DFT results

WSSe (P-3m1), sheet, N = 3 layers
functional: r2SCAN
remark: doubtful
E_vac − E_VBM: 5.4 eV

TbTe (Fm-3m)
functional: MACE-MPA-0 (machine-learned potential)
volume per atom: 29 Å³/atom
measured: volume = 28.51 Å³/atom (diffraction)

ZrTa3C4 (P21/m), (010) surface, 8.0 Å film
functional: r2SCAN
vacuum work function: 3.6 eV

AuAlAsBr (Cc), (010) facet, 9.1 Å thick
functional: PET-OMat-S (machine-learned potential)
surface energy γ: 0.2 J m-2

TaWS2Se2 (P3m1), selenium-site iodine (ISe) (next to 3 W), on 1 of 8 sublattice sites
functional: LDA
remark: doubtful: the average over energy may be far from the value at the Fermi level itself, and can even change the other way
mean density of states in a window of roughly ±0.4 eV centred on EF: 0.344 states/eV per atom

Co2Cu3 (Immm)
functional: EAM (force field)
volume per atom: 12 Å³/atom

ScSbSe2Te (R3m), sheet, 1L nanosheet
functional: PBE+D3(BJ)
formation energy per atom: -0.8 eV per atom

PtPdSi2 (Pmc2_1)
functional: PBEsol
length of lattice vector a: 3.547 Å
unit cell dimension b: 5.986 Å
c lattice constant: 5.541 Å

Fe (Fm-3m), (001) facet, 13.6 Å thick
functional: PBE
remark: doubtful: it includes the strain energy of another functional's geometry
surface energy γ: 3.3 J m-2
measured: Fe (phase not stated): mean surface energy = 1.95 J/m² (crystal-vapour)

NiFe (R-3m), neutral nickel on the iron site (NiFe), 32-site supercell
functional: PBEsol
average outward displacement of the defect's nearest neighbors: -0.005 Å
maximum change in position of a host atom: 0.010 Å

TiSnSe (P3m1)
functional: PBEsol
formation energy per atom: -0.6 eV per atom

AuCu2 (P-3m1), (11-20) facet, 5.4 Å thick
functional: PBE+D3(BJ)
theoretical Eg: 0.0 eV

ordered Ga0.5In0.5As0.25Sb0.75 (Cm)
functional: PBE0
remark: doubtful: the run may have ended in a false, metastable or unconverged electronic or spin state
theoretical Eg: 0.5 eV

wurtzite InN, (10-10) facet, 12.3 Å thick
functional: HSEsol
theoretical Eg: 0.9 eV
measured: bulk InN (P63mc): band gap = 0.7 eV (approximate)

Th3Sc (Pm-3m)
functional: r2SCAN+rVV10
volume per atom: 30 Å³/atom

YScSi3N4O3 (Cmm2)
functional: PBEsol
remark: doubtful: the cell and its end members may not have kept one structure
formation energy referenced to the P-421m phases of Y2Si3N4O3 and Sc2Si3N4O3: 3.397 meV/atom